chalcopyrite magnesium silicon nitride, (110) surface, 6.5 Å film
functional: DFT (PBEsol)
ionization energy: 5.27 eV

scandium indium gallium nitride Sc$_3$In$_2$GaN$_6$ (space group P3m1, #156)
functional: DFT-LDA
formation energy: -1.22 eV/atom

scandium phosphate (space group I-4, #82), (100) surface, 14.3 Å film
functional: DFT (PBEsol)
ionization energy: 6.86 eV

ordered Ga$_{0.8}$Al$_{0.2}$Sb (space group Imm2, #44), (100) surface, 8.8 Å film
functional: PET-OMat-S (machine-learned potential)
surface energy: 0.47 J/m2

SnGeBi4Te8 (space group C2/m), sheet, 2 layers
functional: r²SCAN+rVV10
ionization energy: 5.06 eV

H3 O9 P3 Sc2 (space group P6$_3$/m, #176), neutral H-site vacancy, 34-atom cell
functional: DFT (PBE)
mean outward shift of the defect site's first shell of neighbours: -0.010 Å
largest shift of a host atom: 0.018 Å

Br1 Sb2 Sc1 Se4, two-dimensional structure
functional: rev-vdW-DF2
electron affinity: 4.53 eV

Al1 As3 In5 P2 Sb1 (space group P1, #1)
functional: r2SCAN meta-GGA
mean distance from In to its 4 nearest neighbours: 2.646 Å

silver (space group Fm-3m, #225), substitutional Au atom, 1 in 27
functional: r2SCAN meta-GGA
remark: doubtful: the k-mesh, or the interpolation on it, may be too coarse
density of states within about 0.4 eV of the Fermi level: 0.292 states/eV per atom

intermetallic TiTaRu$_2$ (space group P4/mmm, #123), (110) surface, 8.7 Å film
functional: DFT (PBEsol)
work function: 4.63 eV

Se4 Te2 Zr3 (space group P3m1, #156), neutral F interstitial, 36-atom cell, from the pure elements
functional: PET-MAD-S 1.6 (machine-learned potential)
remark: doubtful: it includes the strain energy of another functional's geometry
formation energy: -2.41 eV

Bi1 Sb1 Se1 Te2 (space group R3m, #160), two-dimensional structure, 2 layers
functional: PBE+D3(BJ)
cleavage energy: 0.50 J/m2

As1 Cd1 Se3 (space group R-3, #148)
functional: rVV10
shear modulus (Hill average): 14.20 GPa
Young's modulus (Hill average): 36.92 GPa
elastic constant C11: 72.41 GPa
elastic constant C12: 29.90 GPa
elastic constant C13: 15.76 GPa
elastic constant C33: 34.42 GPa

intermetallic Li$_5$TlIn (space group R3m, #160), (11-20) surface, 4.6 Å film
functional: DFT-LDA
work function: 3.16 eV

indium gallium nitride In$_5$GaN$_6$ (space group P3m1, #156)
functional: DFT (PBE)
lattice constant a: 3.516 Å
lattice constant c: 17.13 Å

ordered Ga$_{0.25}$Al$_{0.75}$N (space group P3m1, #156), (11-20) surface, 7.8 Å film
functional: PBE+D4
remark: doubtful: it includes the strain energy of another functional's geometry
surface energy: 2.57 J/m2

Ag1 Na1 O6 Rb2 Ti2 (space group C2, #5)
functional: LDA+U
volume: 14.5 Å³/atom

ordered Zn$_{0.5}$Cd$_{0.5}$In$_2$O$_4$ (space group F-43m, #216)
functional: DFT (PBE)
mean electron effective mass: 0.16 m_e

intermetallic CoNiAl$_2$ (space group Pmm2, #25), (110) surface, 4.3 Å film
functional: PET-OMat-S (machine-learned potential)
surface energy: 1.30 J/m2

ordered Cd$_{0.4}$Hg$_{0.6}$Se$_{0.4}$Te$_{0.6}$ (space group Cm, #8)
functional: Stillinger-Weber (force field)
shear modulus (Hill average): 18.62 GPa
Young's modulus (Hill average): 49.21 GPa
Poisson's ratio (Hill average): 0.321
longitudinal speed of sound in a polycrystal: 3.123 km/s
transverse speed of sound in a polycrystal: 1.603 km/s
elastic Debye temperature: 169.6 K

NaCl-type barium selenide, (110) surface, 9.3 Å film
functional: PBEsol+D3
remark: doubtful: it includes the strain energy of another functional's geometry
surface energy: 0.73 J/m2

Se1 Te1 W1, Nb atom occupying a W lattice site in a sheet, 1 in 12
functional: DFT (PBEsol)
remark: doubtful
work function: 4.99 eV

InGaSb2 (space group Pmn21), (100) surface, 6.7 Å film
functional: DFT (PBEsol)
ionization energy: 4.73 eV

CdSe, (110) film, about 13 Å thick, with Te for the outermost Se
functional: DFT (PBE)
mean distance to the nearest neighbour: 2.673 Å
height between the outermost atoms: 11.88 Å
distance from a replaced site to the nearest atom of the rest of the film: 2.770 Å

magnesium zinc cadmium oxide Mg$_3$Zn$_2$CdO$_6$ (space group P31m, #157), (10-10) surface, 5.0 Å film
functional: HSEsol
electron affinity: 3.34 eV

t-tellurium, (0001) surface, 4.0 Å film
functional: LAK
remark: doubtful: it includes the strain energy of another functional's geometry
surface energy: 0.47 J/m2

orthorhombic silver sulfate (space group Fddd, #70)
functional: HSE06@PBE
theoretical band gap: 2.85 eV
experiment: optical gap = 3.86 eV (at room temperature, by diffuse reflectance, on a polycrystalline sample)

cadmium silicon arsenide (space group R3m, #160), (11-20) surface, 4.1 Å film
functional: PBE+D3(BJ)
electron affinity: 4.20 eV
experiment: CdSiAs2 (chalcopyrite, I-42d): electron affinity = 3.85 eV

barium copper oxide Ba$_2$CuO$_3$ (space group Immm, #71), neutral Ba-site vacancy, 30-atom cell
functional: vdW-DF-cx
density of states within about 0.4 eV of the Fermi level: 0.245 states/eV per atom

GeSi9C2 (space group P3m1)
functional: PET-OMAD-S (machine-learned potential)
elastic constant C44: 42.77 GPa

Ga2 N1 P1 (space group P3m1, #156), (11-20) surface, 5.3 Å film
functional: DFT (PBE)
electron affinity: 4.31 eV

grossite calcium dialuminate
functional: HSE06@PBE
theoretical band gap: 5.67 eV